{"compound": "sodium beta-alumina (NaAl11O17)", "method": "r²SCAN+D4", "formation energy [eV per atom]": -3.26}
{"compound": "demicheleite-(I) (bismuth sulfoiodide)", "experimental value": "smallest direct gap 1.63 eV (room-temperature photoluminescence peak)", "method": "HSE06", "calculated minimum direct band gap [eV]": 2.66}
{"compound": "calcite-type iron borate", "experimental value": "a = 4.626, c = 14.496 Å (calcite structure)", "method": "r²SCAN", "a-axis lattice constant [angstrom]": 4.624, "lattice constant c [angstrom]": 14.487}
{"compound": "SeO2", "space_group": "P42/mbc", "experimental value": "formation enthalpy -226 kJ/mol", "method": "revPBE", "formation energy [eV per atom]": -0.56}
{"compound": "rhombohedral chromium(III) sulfate (Cr2(SO4)3)", "space_group": "R-3, #148", "method": "r²SCANh", "spin magnetic moment of Cr [Bohr magnetons]": 2.43}
{"compound": "monoclinic strontium yttrium tantalate (Sr2YTaO6)", "space_group": "P21/c, #14", "method": "RPBE", "formation energy [eV per atom]": -3.00}
{"compound": "Bi2MnTe4", "space_group": "R-3m", "experimental value": "volume 31.69 Å³/atom (diffraction)", "method": "vdW-DF-cx", "V/N [A^3/atom]": 30.8}
{"compound": "alpha-zirconium tungstate", "experimental value": "a = 9.155 Å (diffraction)", "method": "LDA", "a-axis lattice constant [angstrom]": 9.122}